How well do first-principles methods describe ScCl3 (R-3)?

Formation energy: calculated: DFT-HSE06 -2.335 eV/atom; DFT-PBE -2.18 eV/atom; PBE0 -2.34 eV/atom; PBE+D3 -2.266 eV/atom; DFT (LDA) -2.422 eV/atom; DFT-r2SCAN -2.443 eV/atom; PET-OMat-S+D3(BJ) (machine-learned potential) -2.421 eV/atom; PBE+D3(BJ) -2.243 eV/atom; DFT-PBEsol -2.207 eV/atom; SCAN -2.465 eV/atom; HSE06+D3 -2.419 eV/atom; PET-MAD (a learned potential that was trained on r2SCAN), at its own relaxed structure and not DFT's -2.454 eV/atom; rVV10 -2.352 eV/atom; vdW-DF-cx -2.315 eV/atom | expt.: -925.7 kJ/mol, or -2.3986 eV/atom (formation enthalpy); -225.44 kcal/mol, or -2.444 eV/atom (formation enthalpy, 298 K, solution calorimetry); -922 kJ/mol, or -2.39 eV/atom (formation enthalpy, 298 K); -220.7 kcal/mol, or -2.393 eV/atom (formation enthalpy, 298 K, solution calorimetry)
Lattice constant c: calculated: BEEF-vdW 18.53 Å; r2SCAN+rVV10 17.58 Å; r2SCAN+D3 17.66 Å; HSE06+D3 17.43 Å; DFT-PBEsol 18.85 Å; vdW-DF-cx 18.01 Å; DFT (LDA) 17.03 Å; PBE+D3 17.71 Å; PBE0 20.29 Å; DFT-r2SCAN 18.35 Å; PBE+D3(BJ) 17.63 Å; DFT-HSE06 20.28 Å; SCAN 18.05 Å; DFT-PBE 20.39 Å | expt.: 17.82 Å (DO5); 17.79 Å (hexagonal); 17.78 Å (BiI3 type)
Volume: calculated: DFT-PBEsol 27.51 Å³/atom; DFT-HSE06 30.52 Å³/atom; DFT (LDA) 23.37 Å³/atom; PBE0 30.49 Å³/atom; r2SCAN+D4 26.08 Å³/atom; rVV10 25.67 Å³/atom; r2SCAN+D3 25.73 Å³/atom; SCAN+rVV10 25.37 Å³/atom; DFT-r2SCAN 27.24 Å³/atom; DFT-PBE 30.98 Å³/atom; vdW-DF2 27.38 Å³/atom; HSE06+D3 25.08 Å³/atom; vdW-DF3-opt2 25.17 Å³/atom; PET-MAD (a learned potential that was trained on r2SCAN), at its own relaxed structure and not DFT's 27.15 Å³/atom | expt.: 26.11 Å³/atom (293 K, diffraction)
Density: calculated: PBE+D3(BJ) 2.437 g/cm³; r2SCAN+D3(BJ) 2.46 g/cm³; r2SCAN+rVV10 2.46 g/cm³; rVV10 2.447 g/cm³; rev-vdW-DF2 2.45 g/cm³; r2SCAN+D4 2.41 g/cm³; DFT-r2SCAN 2.28 g/cm³; optB86b-vdW 2.47 g/cm³ | expt.: 2.39 g/cm³ (rhombohedral, 298 K, X-ray density)
Cohesive energy: calculated: diffusion Monte Carlo, on the r2SCAN+rVV10 structure 4.37 eV/atom; DFT-r2SCAN 4.4 eV/atom; r2SCAN+rVV10 4.55 eV/atom; AFQMC, on the r2SCAN+rVV10 structure 4.44 eV/atom; RPA, on the r2SCAN+rVV10 structure 4.25 eV/atom | expt.: 4.45 eV per atom (heats of formation)
Lattice constant a: calculated: DFT-PBE 6.488 Å; vdW-DF-cx 6.342 Å; PBE0 6.453 Å; DFT (LDA) 6.222 Å; rVV10 6.38 Å; r2SCAN+rVV10 6.346 Å; DFT-PBEsol 6.36 Å; r2SCAN+D4 6.372 Å; DFT-r2SCAN 6.414 Å; DFT-HSE06 6.457 Å; MS2 6.429 Å; HSEsol 6.367 Å; revPBE+D3 6.321 Å; SCAN 6.387 Å | expt.: 6.384 Å (BiI3 type); 6.38 Å (α-TiCl3 type, X-ray diffraction)